Simulation summary

Within optB86b-vdW, C14 TiZn2 [P63/mmc] (remark: doubtful) is found to have a density of states within about 0.4 eV of the Fermi level of 1.107 states/eV per atom.
Measurements on Mo2N (I41/amd) find a volume of 11.76 Å³/atom (diffraction). Within LDA, beta-Mo$_2$N is found to have a volume of 12 Å³ per atom.
Within SevenNet-l3i5 (machine-learned potential), CsLaCl$_4$ [R$\bar{3}$m] (remark: without LO-TO splitting) is found to have a highest zone-center phonon of 221 cm⁻¹.
Au2P [Fd-3m] was studied in HSE06, where its calculated band gap equals 0.0 eV.
galena (PbS) (+1.5% biaxial strain in the (001) plane) was studied in r²SCAN, where its lowest optical phonon at the zone centre (negative if imaginary) equals -45.64 cm⁻¹.
CdSnGe$_2$O$_7$ [C2] (-2.4% biaxial strain in the (001) plane, other dimensions held) was studied in r²SCAN (remark: doubtful), where its energy relative to the unstrained cell equals 15.44 meV/atom.
Hf$_3$Ti$_2$Ge$_3$ [P6$_3$/mcm] was studied in WC, where its density of states within about 0.4 eV of the Fermi level equals 0.554 states/eV per atom.
Within r²SCAN, CdMg5Te6 [C2] is found to have an electron effective mass of 0.38 electron masses.
CsRbTiBr$_3$I$_3$ [C2] was studied in GGA-PBEsol (remark: doubtful), where its electron effective mass equals 1.33 electron masses.
Within LDA, LaCo$_5$ [Cccm] is found to have a calculated band gap of 0.0 eV.
Cs$_2$AuGaCl$_6$ [Pmn2$_1$] (at 4 GPa) was studied in GLLB-SC, where its calculated smallest direct gap equals 2.700 eV.
Within LDA, MoSTe [P3m1] is found to have a density of states within about 0.4 eV of the Fermi level of 0.121 states/eV per atom.
Within optB88-vdW, MnZnO$_2$ [Pmc2$_1$] is found to have a magnetic moment of 1.2 μB per atom.
ZrTiO$_4$ [Cmmm] was studied in r²SCAN (remark: doubtful), where its electron effective mass equals 0.95 electron masses.
Within GGA-PBEsol, HfWTi$_2$O$_8$ [Pmmm] is found to have a formation energy of -2.9 eV per atom.
PtGeSe$_2$ [P4mm] was studied in r2SCAN+rVV10 (remark: doubtful: it includes the strain energy of another functional's geometry), where its formation energy equals 0.0 eV per atom.